Computed values

Q: What does rVV10 give for C3H3BrN2S3 (P21/m, monoclinic) (-0.5% biaxial strain in the (001) plane)?
A: The volume is 15.9 Å^3/atom.

Q: What does DFT-HSE06 give for SrMoS3 (Pm-3m, cubic) (at 3 GPa)?
A: The calculated band gap E_g is 0.00 eV.

Task: estimate the HSEsol result for Mn3Co2PtNi2 (Fmm2, orthorhombic) (-2.4% biaxial strain in the (001) plane).
Answer: calculated band gap E_g 0.00 eV

Q: What does DFT-PBEsol give for cubic monocalcium silicate perovskite (-4.5% uniaxial strain along [001])?
A: The CBM effective mass is 0.40 m_e.

Q: What does DFT-r2SCAN give for 2H-CuAlO2 (P63/mmc) (+0.5% biaxial strain in the (10-10) plane)?
A: The strain energy is 0.677 meV/atom and the average in-plane stress (tensile positive) is 2.496 GPa.

Task: estimate the PBEsol+SOC result for VNi3 (P63/mmc, hexagonal).
Answer: DOS within ~0.2 eV of E_F 0.865 states/eV per atom

Q: What does TASK give for Sr2LaTaO6 (C2/m, monoclinic)?
A: The calculated minimum direct band gap is 5.226 eV.

Q: What does PET-OMat-S (machine-learned potential) give for C40 niobium disilicide (P6222, hexagonal)?
A: The modulus of rigidity (Hill average) is 122.9 GPa, the Young's modulus (Voigt–Reuss–Hill average) is 297.5 GPa, the relative total energy (P6422 phase taken as zero) is -0.34 meV/atom, the ν_VRH is 0.210, the longitudinal wave speed c_L in a polycrystal is 7.753 km/s and the transverse elastic wave velocity in the polycrystal is 4.696 km/s.
As measured, it has a shear modulus of 153.2 GPa (single crystal, resonant ultrasound spectroscopy), a Young's modulus of 362.8 GPa (single crystal, resonant ultrasound spectroscopy) and a Poisson's ratio of 0.183 (single crystal, resonant ultrasound spectroscopy).

Q: What does r²SCAN+D3(BJ) give for Sc2Sb2Se3Te3 (Pm) (at 1 GPa)?
A: The volume is 27.4 Å^3/atom.

Task: estimate the DFT-r2SCAN result for Pb2ZnWO6 (lead zinc tungstate) (I4/m, tetragonal).
Answer: formation energy from the elements -1.81 eV/atom

Q: What does DFT-PBEsol give for Hf3TiP4 (P3m1, trigonal)?
A: The DOS within ~0.4 eV of E_F is 0.302 states/eV per atom.

Q: What does MACE-MPA-0 (machine-learned potential) give for Li9Mg2CdO3 (P-3m1, trigonal)?
A: The bulk elastic modulus is 42 GPa.